Computed values

Within DFT-r2SCAN, C$_{3}$Nb$_{4}$ [Pm-3m] is found to have a Nb d-band centre (occupied states only) of -3.29 eV.
Co$_{2}$Mn [Cmmm] was studied in DFT-r2SCAN, where its maximum local moment m$_{max}$ equals 3.31 μ_B, its saturation magnetic polarisation J$_{s}$ equals 2.30 T, its spin polarization ratio at the Fermi energy (absolute value) equals 23 % and its min(E$_{non}$-FM) − E$_{FM}$ equals 99 meV per magnetic atom.
Ir$_{5}$NiP [P4/mmm] was studied in DFT-r2SCAN, where its enthalpy of formation equals -0.01 eV atom⁻¹.
Sr2Mn3PN3 [Imm2] was studied in DFT-r2SCAN, where its calculated energy band gap equals 0.00 eV.
Mg$_{3}$PdSb$_{4}$Y$_{2}$ [P-3m1] was studied in r2SCAN+rVV10, where its enthalpy of formation equals -0.82 eV atom⁻¹.
Within r2SCAN+rVV10, SbSe$_{3}$Tl$_{3}$ [R3m] is found to have an enthalpy of formation of -0.41 eV atom⁻¹.
NaV3O6(SO4)2 [R32] was studied in DFT-r2SCAN, where its calculated energy band gap equals 2.25 eV.
KLuMo$_{2}$O$_{8}$ (potassium lutetium double molybdate) [P-3m1] was studied in DFT-r2SCAN, where its net magnetic moment μ equals 0.00 Bohr magnetons per atom.
Within DFT-r2SCAN, Hf$_{2}$N$_{2}$NbW [P4mm] is found to have a density ρ of 13.41 g/cm^3, an E$_{coh}$ of 7.33 eV atom⁻¹ and a DOS at the Fermi level of 0.48 per eV per atom.
Within DFT-r2SCAN, As$_{4}$BaMn$_{3}$Sr [Imm2] is found to have a calculated energy band gap of 0.08 eV.
Within DFT-HSE06, CaCO3 [Ama2] is found to have a calculated smallest direct gap of 7.06 eV, a density ρ of 2.66 g/cm^3 and a formation energy ΔE$_{cp}$ relative to the most competing phases of 48 meV per atom. Measurements on CaCO3 (calcite, R-3c) find a density of 2.71 g/cm³ (298 K).
anti-bixbyite magnesium phosphide was studied in DFT-r2SCAN, where its V/N equals 21.6 Å^3/atom. Measurements on it find a volume of 21.65 Å³/atom (diffraction).
Within DFT-r2SCAN, EuHCl [P4/nmm] is found to have a V/N of 18.6 Å^3/atom.
Bi$_{2}$KRbSn$_{2}$ [P3m1] was studied in DFT-HSE06, where its density ρ equals 5.38 g/cm^3 and its formation energy ΔE$_{cp}$ relative to the most competing phases equals 0 meV per atom.
MnRbSe$_{2}$ [I-4m2] was studied in DFT-PBE, where its density ρ equals 4.31 g/cm^3, its formation energy ΔE$_{cp}$ relative to the most competing phases equals 128 meV per atom, its E$_{coh}$ equals 3.15 eV atom⁻¹ and its DOS at the Fermi level equals 0.51 per eV per atom.
Within DFT-PBEsol, B$_{2}$FLi$_{3}$O$_{4}$ [C2/c] is found to have a calculated smallest direct gap of 6.20 eV.
Within r2SCAN+rVV10, Ag$_{4}$AuSbTe$_{4}$ [Cc] is found to have a density ρ of 7.87 g/cm^3 and an E$_{coh}$ of 2.97 eV atom⁻¹.
Within DFT-PBE, InKSe$_{2}$ [I4/mcm] is found to have a net magnetic moment μ of 0.00 Bohr magnetons per atom.
Within r2SCAN, harmonic, CsCl-type TlY is found to have a softest optical mode frequency at the Γ point (r2SCAN, negative for an unstable mode) of 98 cm⁻¹, a highest zone-centre mode frequency from r²SCAN, neglecting LO–TO splitting of 98 cm⁻¹, a lowest r2SCAN vibrational frequency among modes that double the unit cell (negative for an imaginary mode) of 46 cm⁻¹, a r2SCAN most negative phonon frequency (0 if no imaginary modes) of 0 cm⁻¹, a highest phonon frequency calculated with r2SCAN of 162 cm⁻¹ and a centre of gravity of the r²SCAN vibrational density of states of 87 cm⁻¹.
Within DFT-r2SCAN, CGd$_{2}$SnYb [P4/mmm] is found to have a V/N of 23.8 Å^3/atom.
Within DFT-HSE06, AtBa$_{2}$Bi [I4$_{1}$/amd] is found to have a calculated smallest direct gap of 1.07 eV.
Ac$_{2}$MnNiO$_{6}$ [I4/m] was studied in r2SCAN+U, where its V/N equals 12.2 Å^3/atom.
Sr(N3)2 [Fddd] (compare: mixture) was studied in RPBE, where its V$_{0}$ (RPBE) equals 16.71 Å^3/atom and its formation energy computed using the RPBE functional equals -0.031 eV atom⁻¹. In the lab, it shows a formation enthalpy of 8.8 kJ/mol (298 K).
Within DFT-HSE06, HfZrI4 [Pm] is found to have a V/N of 36.3 Å^3/atom.